Simulation summary

| formula | symmetry | system | measured | method | remark | result |
|---|---|---|---|---|---|---|
| InS | - | sheet, +1.5% biaxial strain in its plane | - | PBEsol | - | E_vac − E_CBM 4.7 eV |
| K5AgS3 | P-62m | +3% biaxial strain in the (0001) plane, other dimensions held | - | HSE06@PBE | - | theoretical Eg^dir 2.077 eV |
| Suzuki-type Na6CdCl8 | - | - | - | LDA | doubtful | hole effective mass mh* harmonically averaged over directions 2.142 mₑ |
| HfNi2Sb | P6_3/mmc, no. 194 | +1.5% biaxial strain in the (11-20) plane | - | MACE-MPA-0 (machine-learned potential) | - | energy difference ΔE with respect to the unstrained lattice 4.568 meV/atom; mean in-plane stress σ∥ (positive = tensile) 2.938 GPa |
| Sm2YCdZn4 | R-3m, no. 166 | -2% uniaxial strain along [0001] | - | LDA | - | average volume per atom 20 A^3/atom |
| MoSeTe | P-6m2 | +2% biaxial strain in the (0001) plane, other dimensions held | - | optB88-vdW | - | theoretical E_gap 0.3 eV |
| β-TaNO | P21/c | -3% biaxial strain in the (001) plane | unstrained TaNO (P21/c): volume 10.66 Å³/atom (diffraction) | PBE | - | average volume per atom 10 A^3/atom |
| Ru2CoNiSi8 | C2/m, no. 12 | +1% biaxial strain in the (001) plane | - | LDA | - | average DOS within approximately ±0.4 eV of the Fermi level 0.244 states/eV per atom |
| cobalt(II) selenide | P6_3/mmc, no. 194 | - | volume 15.12 Å³/atom (diffraction) | LAK | - | average volume per atom 15 A^3/atom |
| ReWMo2O12 | I4mm, no. 107 | +2.4% uniaxial strain along [001], other dimensions held | - | PBEsol | - | uniaxial stress (tension positive) 3.148 GPa |
| W2MoSi6 | C222, no. 21 | +0.8% biaxial strain in the (100) plane | - | PW91 | - | theoretical E_gap 0.0 eV |
| B2NAs | P3m1 | on the lattice of B2NP | - | PBE | doubtful | average DOS within approximately ±0.2 eV of the Fermi level 0.068 states/eV per atom |
| ordered NiGe0.5Si0.5 | Pmn2_1, no. 31 | +3% biaxial strain in the (001) plane | - | PBEsol | - | average volume per atom 13 A^3/atom |
| NaLaTi2O6 | I-42m | at 4 GPa | - | optB88-vdW | doubtful | hole effective mass mh* harmonically averaged over directions 2.034 mₑ |
| ZrSiGe2 | R3m, no. 160 | - | - | PET-MAD-S 1.6 (machine-learned potential) | without LO-TO splitting | highest phonon wavenumber at q = 0 (without LO–TO splitting) 342 1/cm |
| K2NaMn2F7 | I4/mmm | - | - | PBE+U | - | enthalpy of formation -3.0 eV per atom |
| CoAg | Cmmm | - | - | MACE-MPA-0 (machine-learned potential) | - | average volume per atom 15 A^3/atom |
| Na2Cd3Te4 | P-43m, no. 215 | - | - | PET-OMat-S (machine-learned potential) | - | enthalpy of formation -0.6 eV per atom |
| SnSi2O6 | C222, no. 21 | +1.5% biaxial strain in the (001) plane | - | PBEsol | - | energy difference ΔE with respect to the unstrained lattice 1.915 meV/atom; mean in-plane stress σ∥ (positive = tensile) 1.310 GPa |
| TiTa2NbRu4 | Cmmm, no. 65 | at 16 GPa | - | revPBE | - | average DOS within approximately ±0.2 eV of the Fermi level 0.851 states/eV per atom |
| B3SbP2 | Cc, no. 9 | - | - | PBE | - | hole effective mass mh* harmonically averaged over directions 0.296 mₑ |
| zinc silicon nitride | R-3m, no. 166 | - | - | HSE06@PBE | - | theoretical Eg^dir 4.245 eV |
| Ir3NiGeSi3 | Pm | - | - | SevenNet-l3i5 (machine-learned potential) | without LO-TO splitting | highest phonon wavenumber at q = 0 (without LO–TO splitting) 392 1/cm |
| Ba3Si2 | P4_32_12, no. 96 | - | - | PBE+D3 | doubtful | CBM effective mass 0.96 mₑ |